DFT (r2SCAN) gives BaZn2O3 (Cmc2_1) a density of 5.86 g/cm³, an energy above competing phases of 8 meV/atom and a cohesive energy of 4.27 eV/atom.

DFT (r2SCAN) predicts that Pd15VSe32 (P-1) has a shear modulus of 31 GPa and a Young's modulus of 77 GPa.

r2SCAN+rVV10, without spin-orbit coupling, averaged at 300 K, over all directions gives SrGaAlSe4 (P4/nbm) a mean hole mass of 0.83 mₑ.

DFT (r2SCAN) predicts that β-WB (Cmcm) (no spin) has a density of 15.62 g/cm³, a cohesive energy of 7.44 eV/atom and a states at Fermi level of 0.381 per eV per atom. In experiments on WB (tetragonal, I41/amd), the cohesive energy is 7.73 eV per atom (atomization energy from thermochemical data at 298 K). In experiments on WB (β, Cmcm), the density is 16 g/cm³.

r2SCAN+rVV10 predicts that TaSiAs (P4/nmm) has a volume of 16 Å³ per atom. Measurements on it find a volume of 16.03 Å³/atom (diffraction).

RPBE gives the (001) facet of Ba2GeS4 (Pnma) (remark: relaxed again to a volume 9% larger than its try's) an adsorption energy of C by RPBE of 4.59 eV.

hybrid DFT (HSE06) predicts that NbIn15As16 (I-43m) has a calculated band gap of 0.4 eV.

hybrid DFT (HSE06) gives Ca47MnSn16O16 (I4/mmm) a calculated band gap of 0.3 eV.